{"compound": "HfZrV6Ge4 (hafnium zirconium vanadium germanide)", "space_group": "#38", "system": "ε_biax = +2.4% in the (001) plane, all other strains zero", "method": "HISS", "remark": "doubtful: the average over energy may be far from the value at the Fermi level itself, and can even change the other way", "density of states N(E) averaged over approximately E_F ± 0.4 eV [states/eV per atom]": 0.281}
{"compound": "Pd2Cu3In2 intermetallic", "space_group": "#12", "method": "DFT (r2SCAN)", "atomic volume [Å³/atom]": 15.1}
{"compound": "TiNbBi intermetallic", "space_group": "#129", "method": "DFT (r2SCAN)", "atomic volume [Å³/atom]": 19.7}
{"compound": "AgCdSbS4", "space_group": "#5", "system": "C2 site ordering", "method": "DFT (r2SCAN)", "hole effective mass (harmonic mean over directions) [m₀]": 1.869, "energy relative to the I-4 ordering [meV atom⁻¹]": 160.7}
{"compound": "hcp Ga", "method": "DFT (r2SCAN)", "density of states N(E) averaged over approximately E_F ± 0.2 eV [states/eV per atom]": 0.370, "average Fermi velocity [10⁵ m/s]": 17.05, "total energy with respect to the Pa-3 structure [meV atom⁻¹]": -8.39}
{"compound": "In4AlN5 (indium aluminum nitride)", "space_group": "#8", "system": "(001) in-plane biaxial strain of -0.5%", "method": "DFT (r2SCAN)", "a-axis length [Å]": 11.37, "lattice parameter b [Å]": 3.414, "unit-cell edge length c [Å]": 8.462, "ρ [g/cm3]": 6.429, "average nearest-neighbor distance ⟨d_NN⟩ [Å]": 2.050, "minimum first-shell coordination distance d_min of In [Å]": 2.143}
{"compound": "Sr2ScRuO6 (strontium scandium ruthenium oxide)", "space_group": "#2", "system": "cell parameters taken from Sr2LaRuO6", "method": "WC", "magnetic moment per atom [μ_B/atom]": 0.29}
{"compound": "BaLa2PdO5", "space_group": "P4/mbm", "method": "DFT-PBEsol", "atomic volume [Å³/atom]": 15.3}
{"compound": "Pb3Hg3S2Se4", "space_group": "#164", "method": "DFT-PBEsol", "wavenumber of the lowest-lying optical phonon at the Brillouin zone centre (negative if imaginary) [cm⁻¹]": -32.67}
{"compound": "WTa5Ti2 intermetallic", "space_group": "#115", "method": "DFT (LDA)", "density of states N(E) averaged over approximately E_F ± 0.2 eV [states/eV per atom]": 1.039}
{"compound": "Al7N2P5", "space_group": "#119", "system": "cell parameters taken from Ga7N2P5", "method": "LAK", "effective mass of electrons [m₀]": 0.30}
{"compound": "LaCuSe (lanthanum copper selenide)", "space_group": "#129", "method": "MS0", "remark": "doubtful: it includes the strain energy of another functional's geometry", "E_f [eV atom⁻¹]": -0.74}
{"compound": "SrCa3O4", "space_group": "Pm-3m", "method": "DFT-PBEsol", "K_0 [GPa]": 109}
{"compound": "Mg2Ti2Ir2InAl", "space_group": "P-4m2", "method": "DFT (r2SCAN)", "atomic volume [Å³/atom]": 15.8}
{"compound": "HfAgGe2", "space_group": "P4/nmm", "method": "BEEF-vdW", "atomic volume [Å³/atom]": 18.3}
{"compound": "LaIr2In2 intermetallic", "space_group": "#139", "method": "hybrid DFT (HSE06)", "atomic volume [Å³/atom]": 22.1}
{"compound": "Cd4PbS3Te2", "space_group": "#8", "method": "DFT-PBEsol", "effective mass of electrons [m₀]": 0.38}
{"compound": "Zr2Pt2GaBi intermetallic", "space_group": "#122", "system": "(110) in-plane biaxial strain of +1%", "method": "PET-OMAD-S (machine-learned potential)", "atomic volume [Å³/atom]": 21.2}
{"compound": "CoPd intermetallic", "space_group": "#51", "system": "(001) in-plane biaxial strain of -1.5%", "method": "vdW-DF", "density of states N(E) averaged over approximately E_F ± 0.2 eV [states/eV per atom]": 1.053, "average Fermi velocity [10⁵ m/s]": 2.771, "spin polarisation of the electronic states near the Fermi level [%]": -76.98, "max. atomic spin moment m_s [Bohr magnetons]": 1.846, "measured": "unstrained Co0.5Pd0.5 (alloy, Fm-3m): ordered moment 1.97 μB (for Co, magnetic diffuse neutron scattering)"}
{"compound": "brannerite-type ZnV2O6", "method": "hybrid DFT (HSE06)", "theoretical band gap E_g [eV]": 3.63, "measured": "band gap 2.09 eV (powder, diffuse reflectance)"}
{"compound": "ScNi2 intermetallic", "space_group": "#227", "system": "pressurized to 5 GPa", "method": "AM05", "wavenumber of the lowest-lying optical phonon at the Brillouin zone centre (negative if imaginary) [cm⁻¹]": 119.0}
{"compound": "Zr4Pd4In2BiSb", "space_group": "I-4", "system": "+1% biaxial strain in the (001) plane", "method": "hybrid DFT (HSE06)", "atomic volume [Å³/atom]": 21.8}
{"compound": "Hf2Pt2Co2ZnGa", "space_group": "#115", "system": "pressurized to 4.5 GPa", "method": "DFT-PBEsol", "volume strain ε_V [%]": -2.264}
{"compound": "V3Ag intermetallic", "space_group": "#221", "method": "LAK", "density of states N(E) averaged over approximately E_F ± 0.2 eV [states/eV per atom]": 1.609, "average Fermi velocity [10⁵ m/s]": 2.350}